DFT results

At the PBE0 level, BiAsSe3 (P21/m) shows a calculated bandgap of 1.52 eV.
According to HSE06, Mn$_4$FeAl$_5$ (No. 123) has a calculated bandgap of 0.00 eV.
At the HSE06 level, BaSrRu$_2$O$_6$ (No. 44) (uniaxial [001] strain of -0.75%) shows a calculated bandgap of 0.00 eV.
According to r2SCAN, C$_{24}$H$_{18}$N$_6$ (No. 2) (at 0.5 gigapascals) has a calculated bandgap of 0.19 eV.
At the LAK level, BaNiCu2 (R3m) (+2% biaxial strain in the (0001) plane) shows a calculated bandgap of 0.00 eV.
According to PBEsol+DMFT, BiFe2F9 (P321) (remark: not the ground state) has a calculated bandgap of 5.70 eV.
At the HSE12 level, CoPtPd2 (I-4m2) shows a calculated bandgap of 0.00 eV.
At the HSE06 level, Cd$_2$Hg$_2$SeTe$_3$ (No. 38) shows a calculated bandgap of 0.43 eV.
According to PBEsol, Ba$_2$CuAs$_2$ (No. 36) has a calculated bandgap of 0.00 eV.
According to PBEsol, Cu$_4$CdHgSn$_2$Te$_8$ (No. 38) has a calculated bandgap of 0.00 eV.
At the HSE06+D3(BJ) level, CH$_3$Cl$_3$Sn (No. 62) (at 2 gigapascals) shows a calculated bandgap of 5.00 eV.
According to HSE06, HgZn$_3$Se$_4$ (No. 121) has a calculated bandgap of 1.59 eV.
According to r2SCAN, Ag2BiGaSe4 (P-1) (C2/m order) (remark: doubtful: the cells may differ in a second way, such as a distortion that only some of them made, so their differences needn't come from the stated change) has a calculated bandgap of 0.00 eV.
At the HSE03 level, 1T-TaSe$_2$ shows a calculated bandgap of 0.00 eV. When TaSe2 (2H, P63/mmc) is measured, the band gap is 0 eV (a metal, no gap).
According to r2SCAN, MgCd$_2$Zn$_2$O$_5$ (No. 1) (P1 ordering) has a calculated bandgap of 0.85 eV.
At the rev-vdW-DF2 level, C10H8Br2Cl2As2Pt (P-1) shows a calculated bandgap of 0.97 eV.
According to HSE06, NaBiS2 (Pm) has a calculated bandgap of 1.79 eV. Measurements on NaBiS2 (alloy, Fm-3m) find a band gap of 1.4 eV (nanostructure, optical absorption).
At the HSE06 level, Ag4AlGa3Te8 (P1) shows a calculated bandgap of 1.34 eV.
According to HSE06, Cu6TaVTe8 (P-4m2) has a calculated bandgap of 1.45 eV.
According to r2SCAN, TiAu$_2$ (No. 139) (biaxially strained by -0.75% in the (110) plane) has a calculated bandgap of 0.00 eV.
At the TPSSh level, Mg$_2$CdZnTe$_4$ (No. 8) (uniaxial [001] strain of -1.5%, laterally clamped) shows a calculated bandgap of 2.24 eV.
According to r2SCAN, PuSi (No. 221) has a calculated bandgap of 0.00 eV.
At the BEEF-vdW level, V$_2$Pd (No. 65) shows a calculated bandgap of 0.00 eV.
At the B3LYP level, chalcopyrite ZnSnP2 (I-42d) (+2% biaxial strain in the (001) plane, other dimensions held) shows a calculated bandgap of 1.66 eV. Measurements on ZnSnP2 (chalcopyrite, I-42d) find a band gap of 1.45 eV (300 K, direct, undoped).